[DFT-HSE06] NdSc(PO4)2 [#119] (remark: 4f levels left out): calculated bandgap energy = 5.92 eV
[r2SCAN+U] CrTi2O6 [C2/m]: calculated bandgap energy = 0.06 eV
[HSEsol] LiGaSn2Se6 (lithium gallium tin selenide) [#9]: calculated bandgap energy = 2.36 eV
[DFT-r2SCAN] YAl2Ge2 (yttrium aluminum germanide) [#164]: calculated bandgap energy = 0.00 eV
[DFT-HSE06] SrAg2GeS4 [#23]: calculated bandgap energy = 1.39 eV [experimental value: SrAg2GeS4 (tetragonal Ag2BaGeS4 type, I-42m): band gap 1.73 eV (powder, diffuse reflectance)]
[HSEsol] ScInTe3 (scandium indium telluride) [#36]: calculated bandgap energy = 1.18 eV
[DFT-HSE06] NaPTeO5 [P-1]: calculated bandgap energy = 5.09 eV [experimental value: band gap 3.83 eV (powder, 298 K, UV-vis-NIR diffuse reflectance)]
[DFT-HSE06] Ti5Al2CN2 [R-3m]: calculated bandgap energy = 0.00 eV
[r2SCAN+U] CuFeV4O12 (copper iron vanadium oxide) [#5]: calculated bandgap energy = 0.45 eV
[DFT-r2SCAN] corundum-type Mg4Ta2O9 [#165]: calculated bandgap energy = 4.83 eV
[r2SCAN+U] Ca2Cu3O5 [Cmmm]: calculated bandgap energy = 1.29 eV
[r2SCANh] CuZn3InS5 (copper zinc indium sulfide) [#1]: calculated bandgap energy = 2.06 eV